Calculated properties

MnSe (manganese selenide) (I4̄m2), biaxially strained by -1.2% in the (110) plane | DFT-PBE | strain normal to the (110) plane: 1.664 %
D022 TiAl₃ (I4/mmm) | EAM (force field) (remark: doubtful: it relaxed to a cell whose proportions differ from the given one's by over 8%) | elastic constant C44: 24.45 GPa | Poisson's ratio (Hill average): 0.316 | longitudinal speed of sound in a polycrystal: 4.922 km/s | transverse speed of sound in a polycrystal: 2.553 km/s | elastic Debye temperature: 330.3 K [expt.: C44 = 92 GPa (tetragonal, single crystal), Poisson's ratio = 0.196 (ultrasonic pulse echo), Debye temperature = 681 K (single crystal, 295 K, from elastic constants, ultrasonic velocities)]
RbGdSiSe4 (P212121) | PBE+U | net magnetic moment: 1.00 μB per atom
hexagonal GeO₂ | PET-OMAD-S (machine-learned potential) | volume: 13.6 Å³ per atom [expt.: volume = 13.53 Å³/atom (diffraction)]
La₂PbS₄ (lanthanum lead sulfide) (I4̄2d), uniaxial [110] strain of +1.5% | DFT-PBE | calculated smallest direct gap: 2.265 eV
ordered Sn₀.₂Si₀.₈C (I4̄m2) | BLYP | calculated band gap: 1.38 eV
SbPbS₂ (P6₃/mmc) | DFT-PBE | density of states within about 0.2 eV of the Fermi level: 0.308 states/eV per atom
B2 ScRu | DFT-PBEsol | density: 7.620 g/cm³ | mean distance to the nearest neighbour: 2.744 Å | lattice constant a: 3.169 Å | mean distance from the Ru site to its 8 nearest neighbours: 2.744 Å [expt.: density = 7.4 g/cm³ (B2), a = 3.203 Å (diffraction)]
La₂FeTiO₆ (lanthanum iron titanium oxide) (Fm3̄m) | DFT-r2SCAN | net magnetic moment: 0.40 μB per atom
intermetallic Mn₅FeSn₂ (Amm2), at a pressure of 15 GPa | DFT-PBEsol | net magnetic moment: 1.16 μB per atom
ordered AlAs₀.₅Sb₀.₅ (P4̄m2) | DFT-PBE | hole mass (harmonic mean over directions): 0.178 m_e | shear modulus (Hill average): 33.59 GPa | Young's modulus (Hill average): 84.29 GPa | elastic constant C11: 108.3 GPa | elastic constant C12: 22.09 GPa
LaYO₃ (lanthanum yttrium oxide) (P3m1), uniaxial [0001] strain of -2% | DFT-PBEsol | lattice constant a: 3.801 Å | lattice constant c: 17.34 Å | density: 6.333 g/cm³ | mean distance to the nearest neighbour: 2.326 Å | shortest distance from Y to its first shell of neighbours: 2.197 Å | longest distance from Y to its first shell of neighbours: 2.541 Å